Simulation summary

pyrite-type ZnO2 by r²SCAN → bulk modulus B_0 164 GPa [measured: ZnO2 (Pa-3): bulk modulus 174 GPa (nanostructure, compression to 36 GPa at room temperature)]
Ti4TaIr(010) slab in C2/m, no. 12 by PET-MAD, on structures that it relaxed and DFT didn't (remark: on (010), next to Ti) → MLIP energy of adjacent coadsorbed H2O fragments (MLIP-relaxed structures) -3.26 eV
Ag2HgF5 in C2/c, no. 15 by r²SCAN (remark: the magnetic order is undecided) → highest magnetic moment on any atom 0.29 Bohr magnetons, μ_0M 0.00 T, modulus of the electron spin polarization P(E_F) 0.00 %, min(E_non-FM) − E_FM 0.0 meV per magnetic atom
Cs2CaCl4 in I4/mmm, no. 139 by TDDFT on the F centre (PBE0, in an embedded cluster) → mean F-band absorption energy E_abs from time-dependent DFT 2.22 eV, TD-DFT energy of the lowest component of the F-centre absorption band 2.096 eV, TD-DFT splitting of the F-centre absorption band 0.37 eV